Calculations on PbWS4 (lead tungsten sulfide) (space group I41/a) with GGA-PBEsol yield a shear modulus (Hill average) of 11.57 GPa, a Young's modulus (Hill average) of 31.72 GPa, an elastic constant C11 of 65.86 GPa, an elastic constant C12 of 36.89 GPa and an elastic constant C13 of 32.07 GPa. With GGA-PBEsol, we obtain for NbSi3C2Ge2 (space group P3m1) a lattice constant a of 3.043 Å, a lattice constant c of 28.61 Å, a density of 5.013 g/cm³, a mean distance to the nearest neighbour of 2.137 Å and a shortest distance from Si to its first shell of neighbours of 1.838 Å. Calculations on Sr2GaNbO6 (strontium gallium niobium oxide) (space group P4/mmm) with DFT-LDA yield a theoretical band gap of 0.76 eV. Experimentally, Sr2GaNbO6 (I4/m) has a band gap of 3.8 eV (powder, diffuse reflectance). With HSE, we obtain for BaTi2O5 (barium titanium oxide) (space group C2) a theoretical band gap of 3.56 eV. As measured, it has an optical gap of 3.4 eV (roughly, at an unstated temperature, from the optical absorption edge, on a single crystal). Calculations on Sn3CaSe2S2 (space group P4/mmm) with PET-MAD-S 1.6 (machine-learned potential) yield an energy of formation of -0.89 eV/atom. Calculations on antiperovskite ZnCNi3 (+3% (001) biaxial strain) with DFT-LDA yield a density of states within about 0.2 eV of the Fermi level of 0.801 states/eV per atom, an energy relative to the unstrained cell of 24.93 meV/atom and a mean in-plane stress, positive in tension of 12.47 GPa. Calculations on ZrTiSi4 (space group Amm2) (+3% biaxial strain in the (001) plane, other dimensions held) with GGA-PBE yield a density of states within about 0.2 eV of the Fermi level of 0.272 states/eV per atom. Calculations on FeAsS (space group P21/c) ([100], [010] shear strain component = +4.5%) with WC (remark: doubtful) yield a hole mass (harmonic mean over directions) of 1.665 m_e. Calculations on Ga3As2Sb (space group I-4m2) with RPBE yield a bulk modulus of 51 GPa. Calculations on ordered Mg0.25Cd0.25Zn0.5S (space group P3m1) (+3% [0001] uniaxial strain) with GGA-PBEsol yield a lowest optical phonon at the zone centre (negative if imaginary) of 43.73 cm⁻¹ and a mean electronic relative permittivity of 5.660. Calculations on CoNi3Cu2Sn2 intermetallic (space group Pm) (+2.4% (010) biaxial strain) with GGA-PBEsol yield a lattice constant a of 4.718 Å, a lattice constant b of 4.135 Å, a lattice constant c of 5.374 Å, a density of 9.496 g/cm³, a mean distance to the nearest neighbour of 2.560 Å and a shortest distance from Sn to its first shell of neighbours of 2.612 Å. Calculations on ordered Mg0.5Zn0.5Se (space group P3m1) (+1.6% (0001) biaxial strain) with PBE0@PBE yield a theoretical band gap of 3.21 eV. With PBE+U, we obtain for EuPd2Ga intermetallic (space group Pnma) a volume of 20.2 Å³/atom. With GGA-PBE, we obtain for GaCuSSe (space group Cc) a hole mass (harmonic mean over directions) of 0.252 m_e. Calculations on TiPdSi2 (titanium palladium silicide) (space group Pmc21) (-2.4% [001] uniaxial strain) with GGA-PBEsol yield a theoretical band gap of 0.00 eV. Calculations on a two-dimensional (2D) nanosheet of ordered W0.5Mo0.5S1.25Se0.75 (uniaxially strained in-plane by +1.2%, normal to a shortest lattice vector) with MS2 (remark: doubtful) yield an ionization energy of 5.47 eV. With revPBE, we obtain for Li2InPb intermetallic (space group Fm-3m) (remark: without LO-TO splitting) a top optical phonon of 251 cm-1. With GGA-PBEsol, we obtain for La2PbHfO6 (lanthanum lead hafnium oxide) (space group R-3) (pressurized to 3 GPa) a volume of 15.5 Å³/atom. With r2SCAN+rVV10, we obtain for MoReS4 (space group P-6m2) (at 6 GPa) a volume of 16.4 Å³/atom. Calculations on Ni3PtGeSi3 (space group Pm) with GGA-PBE yield a density of states within about 0.2 eV of the Fermi level of 0.283 states/eV per atom. Calculations on CoNiCu intermetallic (space group C2) (-4.5% (010) biaxial strain, out-of-plane dimension fixed) with MACE-MPA-0 (machine-learned potential) yield an energy relative to the unstrained cell of 71.70 meV/atom and a mean in-plane stress, positive in tension of -26.01 GPa. Calculations on CaGeF4 (space group P4/nmm) with PBE+D3(BJ) (remark: doubtful) yield a hole mass (harmonic mean over directions) of 4.243 m_e. With BLYP, we obtain for BaMgTi2O6 (barium magnesium titanium oxide) (space group Pmm2) (remark: doubtful: it includes the strain energy of another functional's geometry) an energy of formation of -3.17 eV/atom. With GGA-PBEsol, we obtain for orthorhombic ZnGeN2 ([001], [010] shear strain component = +1.5%) a theoretical smallest direct gap of 1.844 eV. Measurements on unstrained ZnGeN2 (orthorhombic, Pna21) find a band gap of 3.3 eV. With GGA-PBE, we obtain for Ta2NbAl9 intermetallic (space group Fmmm) a longest distance from Ta to its first shell of neighbours of 2.889 Å. With rVV10, we obtain for ordered Si0.5Ge0.25Sn0.25 (space group P3m1) (-1.5% (0001) biaxial strain) a density of states within about 0.2 eV of the Fermi level of 0.267 states/eV per atom, an energy relative to the unstrained cell of 4.092 meV/atom and a mean in-plane stress, positive in tension of -1.741 GPa. With r²SCAN, we obtain for SnSi2O6 (space group C222) (remark: doubtful) a hole mass (harmonic mean over directions) of 1.980 m_e. Calculations on La2PbS4 (lanthanum lead sulfide) (space group I-42d) with PET-OMAD-S (machine-learned potential) yield a volume of 23.6 Å³/atom. Calculations on LuAg2RuO4 (lutetium silver ruthenium oxide) (space group C2/m) with SevenNet-0 (machine-learned potential) yield a lowest optical phonon at the zone centre (negative if imaginary) of 60.60 cm⁻¹. With BLYP, we obtain for PbC3 (lead carbide) (space group P-4m2) a volume of 13.4 Å³/atom. With GGA-PBE, we obtain for ordered Ca0.5Ba0.5HfO3 (space group Amm2) (remark: doubtful: it includes the strain energy of another functional's geometry) an energy of formation of -3.28 eV/atom. Calculations on TiTaN2 (space group R-3m) with GGA-PBEsol yield a theoretical band gap of 0.00 eV.